First-principles data

Crystal & Symmetry & System & Functional & Remark & Result & experiment \\
\hline
TiRh₂Al & Fm3̄m & - & DFT-HSE06 & without LO-TO splitting & highest zone-center phonon frequency 310 cm⁻¹ & - \\
wolframite-type gallium orthotantalate & - & uniaxial ε_[100] = +1%, ε⊥ = 0 & MACE-MPA-0 (machine-learned potential) & - & energy relative to the unstrained cell 1.017 meV/atom; uniaxial stress, positive in tension 2.937 GPa & - \\
AuAg2Sn & P3m1 & - & DFT-r2SCAN & - & formation energy 0.11 eV per atom & - \\
Sn₂PtSe₆ & P3̄1m & +0.75% (0001) biaxial strain & DFT (LDA) & - & lowest optical phonon at the zone centre (negative if imaginary) 50.78 cm⁻¹ & - \\
β-NaFeO2-type magnesium silicon nitride & - & uniaxial [100] strain of -1.2% & DFT-PBEsol & without LO-TO splitting & highest zone-center phonon frequency 948 cm⁻¹ & unstrained MgSiN2 (wurtzite-derived orthorhombic, Pna21): highest zone-centre phonon 1026 cm⁻¹ (powder, Raman) \\
ordered YNi₂SiAs₀.₅P₀.₅ & Amm2 & - & DFT-r2SCAN & - & volume 14.8 Å³ per atom & - \\
SrMg₅P₄ & P3̄m1 & - & PET-OMat-S+D3(BJ) (machine-learned potential) & without LO-TO splitting & highest zone-center phonon frequency 361 cm⁻¹ & - \\
Co2TaSi2 & I4/mmm & - & DFT-PBEsol & - & formation energy -0.57 eV per atom & - \\
Sr₂AgAuO₄ & C2/m & +0.5% (100) biaxial strain & DFT-HSE06 & - & lowest optical phonon at the zone centre (negative if imaginary) 62.43 cm⁻¹ & - \\
SrO₄Br₂ & Ccce & - & BLYP+D3(BJ) & - & lowest optical phonon at the zone centre (negative if imaginary) 72.50 cm⁻¹ & - \\
YPb₂SbO₆ & C2/m & strained +4.5% in shear between [001] and [010] & vdW-DF2 & - & lowest optical phonon at the zone centre (negative if imaginary) -25.38 cm⁻¹ & - \\
Pb₃Ge₂Si & P3m1 & - & PBEsol+D3(BJ) & - & volume 30.4 Å³ per atom & - \\